Simulation summary

PET-OMat-S (machine-learned potential) run on orthorhombic magnesium silicide (space group Pnma), +0.8% [001] uniaxial strain finished: atomic volume = 20 Å³ per atom; vs experimental value: unstrained Mg2Si (Fm-3m): volume = 21.34 Å³/atom (diffraction)
PET-OMAD-S (machine-learned potential) run on PtCoO2 (space group R-3m), -1.5% uniaxial strain along [0001] finished: atomic volume = 10 Å³ per atom
PET-OMat-S+D3(BJ) (machine-learned potential) run on fcc xenon (space group Fm-3m) finished: atomic volume = 63 Å³ per atom
HSE06 run on orthorhombic indium antimonide (space group Pmna), -1.5% [001] uniaxial strain finished: atomic volume = 28 Å³ per atom; vs experimental value: unstrained InSb (F-43m): volume = 33.98 Å³/atom (diffraction)
LDA+U run on CsKReBr6 (space group F-43m) (remark: not the ground state) finished: atomic volume = 29 Å³ per atom
PBEsol run on cubic potassium hexafluoroaluminate (space group Fm-3m), -2% equibiaxial strain in (001) finished: atomic volume = 15 Å³ per atom
PBEsol run on orthorhombic Ag2F5In (space group Cmcm), -1% equibiaxial strain in (010) finished: atomic volume = 17 Å³ per atom
SCAN+rVV10 run on monoclinic AlIn2P3 (space group C2/m), +2.25% equibiaxial strain in (001) finished: atomic volume = 20 Å³ per atom
PET-MAD-S 1.6 (machine-learned potential) run on rhombohedral Ag3F7Zr (space group R3m) finished: atomic volume = 14 Å³ per atom
PET-MAD-S 1.6+D3(BJ) (machine-learned potential) run on triclinic C6H8B2O4 (space group P-1), -1.2% equibiaxial strain in (010) finished: atomic volume = 9 Å³ per atom; vs experimental value: unstrained C6H8B2O4 (P-1): volume = 9.30 Å³/atom (293 K, diffraction)
OFR2 run on B2 MnPd, -2.4% equibiaxial strain in (001) (remark: not the ground state) finished: atomic volume = 15 Å³ per atom; vs experimental value: unstrained MnPd (Pm-3m): volume = 15.63 Å³/atom (diffraction)
PET-MAD-S 1.6+D3(BJ) (machine-learned potential) run on monoclinic lithium orthovanadate (space group P2/c), -2% [010] uniaxial strain finished: atomic volume = 8 Å³ per atom; vs experimental value: unstrained Li3VO4 (Pmn21): volume = 10.65 Å³/atom (diffraction)
rev-vdW-DF2 run on 2H-tungsten ditelluride (space group P63/mmc) finished: atomic volume = 26 Å³ per atom
HSE06 run on orthorhombic OS2Sc6Se6 (space group Imm2), -1.2% equibiaxial strain in (001) finished: atomic volume = 32 Å³ per atom
SevenNet-0 (machine-learned potential) run on orthorhombic Co5Mo2Ni4W (space group Pmm2), at p = 6 GPa finished: atomic volume = 11 Å³ per atom
PBEsol run on KHg4Bi3 (space group P4/mmm), -4.5% biaxial strain in the (001) plane finished: atomic volume = 32 Å³ per atom
r2SCAN run on BaMgAg2V2O8 (space group P-3), -1.6% uniaxial strain along [0001] finished: atomic volume = 13 Å³ per atom
r2SCAN run on monoclinic CoNi3Sn6Y (space group Cm) finished: atomic volume = 19 Å³ per atom
PBEsol run on triclinic AlGaMgSSe2Te (space group P1) finished: atomic volume = 26 Å³ per atom
HSE06 run on rhombohedral AuCu3Sn6 (space group R-3m), -2% [0001] uniaxial strain finished: atomic volume = 22 Å³ per atom
PBEsol run on monoclinic CrNbSi6Ta4 (space group P2/m) finished: atomic volume = 16 Å³ per atom
HSE06 run on RuGa2 (space group Fddd), +1% biaxial strain in the (001) plane finished: atomic volume = 14 Å³ per atom
Stillinger-Weber (force field) run on Cd2Hg2STe3 (space group R3m) finished: atomic volume = 31 Å³ per atom
r2SCAN run on orthorhombic Be8Ta3Zr (space group Fmmm) finished: atomic volume = 12 Å³ per atom
r2SCAN run on monoclinic Cd2GeP2Sb2Sn (space group C2) finished: atomic volume = 28 Å³ per atom
PBEsol run on monoclinic Br5Li2Ni (space group Cm), -1.6% equibiaxial strain in (010) finished: atomic volume = 24 Å³ per atom
PBEsol run on monoclinic AlBiIn3P3 (space group Pm) finished: atomic volume = 27 Å³ per atom
MACE-MPA-0 (machine-learned potential) run on Mo4Pd3Pt (space group Fmm2) finished: atomic volume = 15 Å³ per atom
PBEsol run on trigonal AuNi3Sn2 (space group P3m1) finished: atomic volume = 16 Å³ per atom
LDA run on Li5Si (space group P-62m) finished: atomic volume = 15 Å³ per atom
r²SCAN+rVV10 run on Zr2Mo3Ni (space group R-3m) finished: atomic volume = 17 Å³ per atom
PET-OMAD-S (machine-learned potential) run on monoclinic O7Sb2Zn2 (space group C2/m) finished: atomic volume = 14 Å³ per atom